Simulation summary

Formula, Symmetry, System, observed, Theory, Remark, Result
MgO6Sn5, "P4mm, No. 99", under biaxial strain of -1% in the (001) plane, -, rev-vdW-DF2, -, mean electron effective mass 0.40 m_e
FeRh (iron rhodium), "Pmma, No. 51", -, -, LDA, not the ground state; doubtful, mean Fermi velocity 2.360 10⁵ m/s
Lu2S3 (lutetium sesquisulfide), "Pnma, No. 62", +2% axial strain in the [001] direction, -, r2SCAN, -, mean electron effective mass 0.44 m_e
O3PdTe, "P21/m, No. 11", under biaxial strain of +2% in the (001) plane, -, GW (G₀W₀@r²SCAN), -, onset of strong absorption (10 per μm) 3.127 eV; reflectance at 589 nm 17.37 %; refractive index at 589 nm 2.429; extinction coefficient at 589 nm 0.000; refractive index at 193 nm 2.176; extinction coefficient at 193 nm 1.132
Mg2MoO4, "C2/c, No. 15", -, -, HSE06, -, largest spin moment on one atom 1.651 μB
Te8TiWZr2, "C2/m, No. 12", -, -, rev-vdW-DF2, -, density of states within about 0.4 eV of the Fermi level 0.571 states/eV per atom
Cd5HgSSe5, "R3, No. 146", -, -, M05-2X, -, calculated band gap 3.68 eV
Au2InZr3, "P4/mmm, No. 123", -1% axial strain in the [001] direction, -, PBEsol, -, volume 19.7 Å³/atom
Hf2SnS2Se4, P3m1, -, -, r²SCAN+D3(BJ), -, formation energy -1.26 eV/atom
CuRu4Ni3, P2/m, -, -, r2SCAN, -, mean distance from the Cu site to its 12 nearest neighbours 2.585 Å
Zr2VCu3, P4/mmm, -, -, PBEsol, without LO-TO splitting, highest zone-center phonon frequency 226 cm-1
CeNi, "Pm-3m, No. 221", -, "CeNi (Cmcm): bulk modulus = 22 GPa (powder, 298 K, X-ray diffraction in a diamond anvil cell)", PBEsol, -, bulk modulus 89 GPa
C6H14O5, "C2, No. 5", at p = 3 GPa, -, r²SCAN+D3(BJ), -, lowest optical phonon at the zone centre (negative if imaginary) 72.43 cm⁻¹
Ag4HfZn, "F-43m, No. 216", -, -, r2SCAN, -, density of states within about 0.2 eV of the Fermi level 0.278 states/eV per atom
VMn3, Pm-3m, -, -, PBEsol, -, lowest optical phonon at the zone centre (negative if imaginary) 152.6 cm⁻¹
B2RuW2, "P4/mbm, No. 127", -, -, PBEsol, -, formation energy -0.28 eV/atom
Nb3O6Sn, "P6322, No. 182", -, -, PBEsol, "doubtful: the average over energy may be far from the value at the Fermi level itself, and can even change the other way", density of states within about 0.4 eV of the Fermi level 0.424 states/eV per atom
MnMoPtNi, Pmmm, -, -, WC, doubtful, net magnetic moment 0.29 μB/atom
Mg4Au3Ga, R-3m, -, -, r2SCAN, -, formation energy -0.50 eV/atom
CoFe3Hf4, "Pmmm, No. 47", -, -, LDA, -, density of states within about 0.2 eV of the Fermi level 0.753 states/eV per atom; largest spin moment on one atom 0.000 μB
C4Cl3CoO4Pb, R3, -, -, HSE06+D3, -, density 2.894 g/cm³; mean distance to the nearest neighbour 1.585 Å; lattice constant a 10.11 Å; lattice constant c 9.421 Å; mean distance from the Pb site to its 4 nearest neighbours 2.471 Å
In2Pt4Sb2Ti3Zr, "C2, No. 5", -, -, r2SCAN, -, formation energy -0.94 eV/atom
Cu2HfSSe2, "C2/m, No. 12", +2.4% axial strain in the [010] direction, -, PBEsol, -, "energy relative to the unstrained cell 3.154 meV/atom; uniaxial stress, positive in tension 2.207 GPa"
AuCoGeMn, "F-43m, No. 216", constrained to the MnRhCoGe lattice, -, HSE06, -, calculated band gap 0.00 eV
Ca2TiSnPN3, Pm, -2.4% biaxial strain in the (001) plane, -, PBEsol, -, volume 14.3 Å³/atom
MgS2Zn, "P-4m2, No. 115", -, -, WC, -, calculated smallest direct gap 2.524 eV
Cd2Fe3Tl, "P4/mmm, No. 123", -, -, PBEsol, -, density 10.35 g/cm³; mean distance to the nearest neighbour 2.803 Å; lattice constant a 2.848 Å; mean distance from the Tl site to its 12 nearest neighbours 2.856 Å
C16H15, "P-1, No. 2", at p = 1 GPa, -, HSE06+D3(BJ), doubtful: the cell isn't fully relaxed, volume 8.0 Å³/atom
C2H6Cu, P21/c, -, -, r²SCAN+D3(BJ), -, mean distance from the Cu site to its 2 nearest neighbours 2.016 Å
BaCaHf2O6, "Amm2, No. 38", -, -, SevenNet-l3i5 (machine-learned potential), -, formation energy -3.33 eV/atom
AgCu3Si2Te8Zn2, "C2, No. 5", under biaxial strain of +1% in the (010) plane, -, HSE06, -, calculated smallest direct gap 0.985 eV; median energy of the optical transitions 4.393 eV
HfPbRb2Se4, "P2/m, No. 10", -, -, SCAN+rVV10, -, formation energy -1.25 eV/atom